GGA-PBEsol run on monoclinic Sc4GeSe3 (space group P2/c) finished: volume = 19.8 Å³/atom
GGA-PBEsol run on orthorhombic Ba4GaTaO8 (space group Cmmm) finished: volume = 15.4 Å³/atom
MACE-MPA-0 (machine-learned potential) run on rhombohedral Ta3WGe3 (space group R3m) finished: volume = 17.0 Å³/atom
PET-MAD-S 1.6 (machine-learned potential) run on cubic CaGeBr6 (space group Fm-3m) finished: volume = 38.4 Å³/atom
PET-OMat-S (machine-learned potential) run on tetragonal WCoNi6 (space group P4/mmm) finished: volume = 11.4 Å³/atom
r²SCAN run on trigonal Hg3Zn3SSe5 (space group P3m1), under biaxial strain of +1.2% in the (0001) plane finished: volume = 25.9 Å³/atom
GGA-PBEsol run on Ti5Pb3 (space group P63/mcm) finished: volume = 19.5 Å³/atom
GGA-PBEsol run on Nb3Te (space group Pm-3n) finished: volume = 17.8 Å³/atom
GGA-PBEsol run on Cr5Ir (space group P4/mmm) finished: volume = 11.7 Å³/atom
HSE run on orthorhombic RbScGaF7 (space group Amm2), uniaxial strain ε = +1.2% along [001] finished: volume = 13.8 Å³/atom
GGA-PBEsol run on monoclinic Nb3VAu2 (space group Pm) finished: volume = 16.5 Å³/atom
GGA-PBEsol run on orthorhombic HfTi2Pt4Sb4 (space group Ama2) finished: volume = 21.5 Å³/atom
GGA-PBEsol run on orthorhombic AuCuCoSn (space group Ama2) finished: volume = 14.7 Å³/atom
PET-OMat-S (machine-learned potential) run on hexagonal Dy2O3 finished: volume = 13.8 Å³/atom; vs lab value: Dy2O3 (Ia-3): volume = 15.01 Å³/atom (diffraction)
HISS run on rhombohedral CuSnBi (space group R-3m), external pressure of 1.5 GPa finished: volume = 23.9 Å³/atom
revTPSS run on trigonal HgMg2S2Te (space group P3m1), uniaxial strain ε = +0.5% along [0001] finished: volume = 27.2 Å³/atom